Simulation summary

SiTa in P213, #198, (0 0 1) surface, 7.5 Å film / BEEF-vdW / theoretical band gap E_g: 0.00 eV
Al3AuLa3 in C2/m, #12 / PBEsol / density of states within about 0.4 eV of the Fermi energy: 0.678 states/eV per atom
CuLaNiSi2 in I-4m2, #119, (1 0 0) surface, 6.1 Å film / HISS / theoretical band gap E_g: 0.00 eV
ferberite (FeWO4) in P2/c / r²SCAN+rVV10 / density of states within about 0.4 eV of the Fermi energy: 0.234 states/eV per atom / spin polarization near the Fermi level: -95.38 % / highest spin moment of any atom: 3.549 Bohr magnetons; vs experiment: ordered moment = 4.75 μB (for Fe, at 30 K, by neutron diffraction, on a powder)
PbSe2 in I4/mcm, Lu substituting for Pb, 1 in 8 / PET-OMat-S (machine-learned potential) / ΔE_sub: -2.66 eV
Au2Nb in P6/mmm, #191, substitutional Pd impurity at the Nb site, 1 in 9 / r²SCAN+rVV10 / density of states within about 0.4 eV of the Fermi energy: 0.411 states/eV per atom
AgAl3Mn2 in P4/mmm, #123, neutral Ag-on-Al antisite defect (next to 4 Ag, 4 Al and 4 Mn), 24-atom cell / HSE06 / density of states within about 0.4 eV of the Fermi energy: 0.291 states/eV per atom / spin polarization near the Fermi level: -24.67 % / M_tot per cell: 27.06 Bohr magnetons / highest spin moment of any atom: 3.714 Bohr magnetons
GaIr2Zn2 in P4/mbm, #127, neutral Ir-on-Ga antisite defect, 30-atom cell / r²SCAN+SOC / density of states within about 0.4 eV of the Fermi energy: 0.324 states/eV per atom
HfO2 in C2/m, #12, (1 0 0) surface, 5.2 Å film / HSE06 / theoretical band gap E_g: 5.41 eV; vs experiment: bulk HfO2 (amorphous): band gap = 5.7 eV (electron energy loss spectroscopy)
Zr3Nb2TaGe4 in P2/m / PBEsol / ΔH_f: -0.71 eV/atom
demicheleite-(Cl) (BiClS) in Pnma, #62, substitutional Ge impurity at the Bi site, 1 in 8 / r²SCAN / M_tot per cell: 1 Bohr magnetons / highest spin moment of any atom: 0.282 Bohr magnetons
HfTi3Pd2 in P4mm / r²SCAN / density of states within about 0.4 eV of the Fermi energy: 0.693 states/eV per atom